Calculated properties

## NbC (columbium carbide) in P$\bar{6}$m2, #187, on the lattice of NbN
MACE-MPA-0 (machine-learned potential) results
Voigt–Reuss–Hill shear modulus: 75.68 GPa
Hill Young's modulus E$_{H}$: 215.6 GPa
c$_{11}$: 576.2 GPa
c$_{12}$: 432.9 GPa
c$_{13}$: 380.7 GPa
c$_{33}$: 751.7 GPa
measured: unstrained NbC (Fm-3m): shear modulus = 198 GPa (room-temperature experiment of Brown et al. 1966), Young's modulus = 580 GPa